Within r2SCAN meta-GGA, RaNiC2 [P4/nmm] is found to have a formation energy from the elements of -0.06 eV atom⁻¹.
Within r²SCAN+rVV10, BaZnSbF [P4/nmm] is found to have a crystallographic density Dx of 6.02 g/cm3, a crystal binding energy relative to isolated atoms of 3.93 eV atom⁻¹ and an electronic density of states at the Fermi level N(EF) of 0.068 per eV per atom.
NaY2Al3Hf2O12 [I4_1/acd] was studied in r2SCAN meta-GGA, where its shear elastic modulus equals 83 GPa and its Young's modulus E equals 210 GPa.
Y2Th4SnSe12 [P-31m] was studied in r²SCAN+rVV10, where its average volume per atom equals 32.1 Å^3/atom.
Within r2SCAN meta-GGA, Ca5LaCu16Al7 [I4mm] is found to have an average volume per atom of 16.5 Å^3/atom.
Within r2SCAN meta-GGA, zinc silicate phase II is found to have an average volume per atom of 11.3 Å^3/atom. Experimentally, Zn2SiO4 (R-3) has a volume of 12.46 Å³/atom (diffraction).
Sr6Cr2Ge3WO18 [P-3m1] was studied in r2SCAN meta-GGA, where its computed energy gap equals 1.54 eV.
Tl2Hf4N3 [P-3m1] was studied in r2SCAN meta-GGA, where its magnetization M equals 0.00 μB/atom.
Au2Al3Bi [P-3m1] was studied in r2SCAN meta-GGA, where its magnetization M equals 0.00 μB/atom.
Within r²SCAN+U+rVV10, YAgP2S6 [Cc] is found to have a magnetization M of 0.00 μB/atom.
Ac4FeAl3O12 [R-3m] was studied in r²SCAN+U, where its magnetization M equals 0.00 μB/atom.
Within r2SCAN meta-GGA, gold(I) iodide [P3_221] is found to have a magnetization M of 0.00 μB/atom.
Sc5W2O12 [C2/m] was studied in PBE0, where its average volume per atom equals 11.4 Å^3/atom.
Y2AlO4I [Pbcm] was studied in r²SCAN+rVV10, where its shear elastic modulus equals 62 GPa and its Young's modulus E equals 159 GPa.
Within r²SCAN+DMFT at 1000 K with no U on the anions, paramagnetic, from the conductivity under 0.5 eV, Ti3VO6 [R-3] (double counting: following, kelvin: 1000, wavelength: 633) is found to have a plasma energy from the DMFT conductivity integrated up to 0.5 eV of 2.11 eV.
Within r2SCAN meta-GGA, NiPd2Si3 [Pnma] is found to have a crystallographic density Dx of 7.12 g/cm3, an E_hull (compound itself excluded from the hull) of 36 meV/atom, a crystal binding energy relative to isolated atoms of 4.96 eV atom⁻¹ and an electronic density of states at the Fermi level N(EF) of 0.26 per eV per atom.